DFT results

MS2 predicts that NbP (P-6m2, No. 187) ((0001) biaxial strain, ε = +0.75%) has a theoretical bandgap energy of 0.00 eV. When unstrained NbP (non-centrosymmetric tetragonal, I41md) is measured, the band gap is 0 eV (metallic, no gap). HSEsol gives 1T-HfSe2 (P-3m1, No. 164) a theoretical bandgap energy of 0.85 eV. When HfSe2 (P-3m1) is measured, the band gap is 1.1 eV. SCAN predicts that Hg2AsCl (R3m) has a theoretical bandgap energy of 0.00 eV. WC gives delta-TiH2 (Fm-3m, No. 225) (P = 4.5 GPa) a theoretical bandgap energy of 0.00 eV. Experimentally, TiH2 (Fm-3m) at ambient pressure has a band gap of 0 eV (metallic, no gap). PBE0 gives ordered Si0.25Ge0.75O2 (C2, No. 5) a theoretical bandgap energy of 6.47 eV. PBEsol predicts that C40 CrSi2 has a theoretical bandgap energy of 0.34 eV. As measured, it has a band gap of 0.3 eV (approximate value). HSE06 predicts that ordered Ge0.5Si2.5N4 (I-4, No. 82) has a theoretical bandgap energy of 5.36 eV. vdW-DF-cx predicts that Sn2Si4C3Ge3 (P3m1, No. 156) (P = 1 GPa) has a theoretical bandgap energy of 0.00 eV. PBE gives Sn3HfO8 (Pmmm, No. 47) (P = 4.5 GPa) a theoretical bandgap energy of 1.12 eV. LAK gives Sr2HfZrO6 (P4/mmm) a theoretical bandgap energy of 4.13 eV. HSE06@PBE predicts that Mg3S2Se (P-3m1, No. 164) ((11-20) biaxial strain, ε = +2%) has a theoretical bandgap energy of 2.78 eV. MS2 predicts that TiO2 (P42/nmc, No. 137) has a theoretical bandgap energy of 2.86 eV. In experiments on TiO2 (phase not stated), the band gap is 3.2 eV (bulk). GW (G0W0 from PBE) gives 2H-SnS2 (P-3m1) (+4.5% shear strain between [11-20] and [1-100]) a theoretical bandgap energy of 1.85 eV. In experiments on SnS2 (P-3m1), the band gap is 2.22 eV (single crystal, n-type, grown by chlorine vapor transport). PBE gives a sheet of ordered W0.5Mo0.5Se2 a theoretical bandgap energy of 1.46 eV. PBE0@PBE gives a sheet of Sn3SO6 (on the lattice of Pb3SO6) a theoretical bandgap energy of 3.75 eV. PBE gives Sn2TiZrBa4O12 (I4/mmm, No. 139) ((100) biaxial strain, ε = +2%) a theoretical bandgap energy of 1.85 eV.